{"formula": "CaPd5", "sg": "P6/mmm, No. 191", "experiment": "volume 16.15 Å³/atom (diffraction)", "xc": "PET-OMat-S (machine-learned potential)", "atomic volume [Å^3/atom]": 18}
{"formula": "Co2Al5", "sg": "P63/mmc, No. 194", "experiment": "volume 13.67 Å³/atom (diffraction)", "xc": "MEAM (force field)", "atomic volume [Å^3/atom]": 14}
{"formula": "KLiBi2O6", "sg": "R32, No. 155", "case": "-2% uniaxial strain along [1-100]", "xc": "CHGNet 0.3.0+D3(BJ) (machine-learned potential)", "atomic volume [Å^3/atom]": 14}
{"formula": "HfTiB2", "sg": "R-3m", "xc": "PBE", "atomic volume [Å^3/atom]": 13}
{"formula": "Nb3V3SnGe", "sg": "Pmm2, No. 25", "case": "-2.4% uniaxial strain along [010]", "xc": "PBE", "atomic volume [Å^3/atom]": 16}
{"formula": "CoNiSi4", "sg": "C2/m, No. 12", "case": "-3% biaxial strain in the (010) plane", "xc": "PET-OMAD-S (machine-learned potential)", "atomic volume [Å^3/atom]": 12}
{"formula": "KHoCrO4", "sg": "P212121, No. 19", "xc": "PBE+U", "atomic volume [Å^3/atom]": 13}
{"formula": "PbSnTe2", "sg": "Pmma, No. 51", "case": "+0.5% biaxial strain in the (001) plane", "xc": "r2SCAN", "atomic volume [Å^3/atom]": 34}
{"formula": "Ti2PtPdSi4", "sg": "Pm, No. 6", "case": "-2% uniaxial strain along [010]", "xc": "PBE", "atomic volume [Å^3/atom]": 15}
{"formula": "β-diniobium nitride", "case": "-1.2% biaxial strain in the (0001) plane", "xc": "LDA", "atomic volume [Å^3/atom]": 13}
{"formula": "baddeleyite titania", "experiment": "volume 8.68 Å³/atom (diffraction)", "xc": "PBE", "atomic volume [Å^3/atom]": 10}
{"formula": "AlGaMgO4", "sg": "R3m", "xc": "PET-OMat-S (machine-learned potential)", "atomic volume [Å^3/atom]": 11}
{"formula": "4H-silicon carbide", "sg": "P63mc, No. 186", "experiment": "SiC (R3m): volume 10.33 Å³/atom (diffraction)", "xc": "MACE-MPA-0 (machine-learned potential)", "atomic volume [Å^3/atom]": 11}
{"formula": "Fe6PtNi", "sg": "P4/mmm, No. 123", "case": "-1.5% biaxial strain in the (110) plane", "xc": "EAM (force field)", "remark": "doubtful: it relaxed to a cell whose proportions differ from the given one's by over 8%", "atomic volume [Å^3/atom]": 11}
{"formula": "W4Se7Te", "sg": "P3m1, No. 156", "case": "+2% biaxial strain in the (0001) plane", "xc": "GFN1-xTB (tight binding)", "atomic volume [Å^3/atom]": 19}
{"formula": "TaAl2", "sg": "Fm-3m", "xc": "SevenNet-l3i5 (machine-learned potential)", "atomic volume [Å^3/atom]": 21}
{"formula": "ScHf2Nb", "sg": "Pmm2, No. 25", "xc": "PBEsol", "atomic volume [Å^3/atom]": 21}
{"formula": "AlBP2", "sg": "P-6m2, No. 187", "xc": "PBE+D3", "atomic volume [Å^3/atom]": 24}
{"formula": "austenite (iron)", "experiment": "volume 11.58 Å³/atom (diffraction)", "xc": "r2SCAN", "remark": "not the ground state; doubtful", "atomic volume [Å^3/atom]": 12}
{"formula": "yttrium(III) chloride", "sg": "P63/m, No. 176", "case": "-2.4% uniaxial strain along [0001]", "experiment": "unstrained YCl3 (C2/m): volume 31.05 Å³/atom (diffraction)", "xc": "r2SCAN", "atomic volume [Å^3/atom]": 24}
{"formula": "rutile-type iridium dioxide", "case": "-1% uniaxial strain along [110]", "experiment": "unstrained IrO2 (P42/mnm): volume 10.68 Å³/atom (diffraction)", "xc": "PET-OMat-S (machine-learned potential)", "atomic volume [Å^3/atom]": 11}
{"formula": "MoCrO6", "sg": "Amm2, No. 38", "case": "-0.75% biaxial strain in the (001) plane", "xc": "PBEsol", "atomic volume [Å^3/atom]": 14}
{"formula": "chalcopyrite silver gallium telluride", "experiment": "volume 29.51 Å³/atom (diffraction)", "xc": "r2SCAN", "remark": "doubtful", "atomic volume [Å^3/atom]": 31}
{"formula": "Sc4Ga3N7", "sg": "C2/m, No. 12", "xc": "PET-OMat-S (machine-learned potential)", "atomic volume [Å^3/atom]": 11}
{"formula": "HfGe3Si2N8", "sg": "C2, No. 5", "xc": "PBEsol", "atomic volume [Å^3/atom]": 11}
{"formula": "L10 iron platinum", "experiment": "volume 13.80 Å³/atom (diffraction)", "xc": "EAM (force field)", "atomic volume [Å^3/atom]": 13}
{"formula": "RhAuPb4", "sg": "I422, No. 97", "case": "+1% biaxial strain in the (001) plane", "xc": "PET-OMat-S (machine-learned potential)", "atomic volume [Å^3/atom]": 25}
{"formula": "nickel monoaluminide", "sg": "C2/m, No. 12", "case": "+1% biaxial strain in the (010) plane", "experiment": "unstrained NiAl (Pm-3m): volume 11.96 Å³/atom (diffraction)", "xc": "LDA", "atomic volume [Å^3/atom]": 12}
{"formula": "TiNbAlC", "sg": "P-6m2, No. 187", "case": "+1% uniaxial strain along [0001]", "xc": "PET-MAD-S 1.6 (machine-learned potential)", "atomic volume [Å^3/atom]": 14}
{"formula": "ScSn3Si4", "sg": "Pm-3m, No. 221", "xc": "MACE-MPA-0 (machine-learned potential)", "atomic volume [Å^3/atom]": 22}
{"formula": "Sr3Mo2O9", "sg": "R-3c, No. 167", "case": "at 1.5 GPa", "xc": "LDA", "atomic volume [Å^3/atom]": 12}
{"formula": "Cs2VCl3Br3", "sg": "R3m, No. 160", "case": "at 3 GPa", "xc": "r2SCAN", "atomic volume [Å^3/atom]": 28}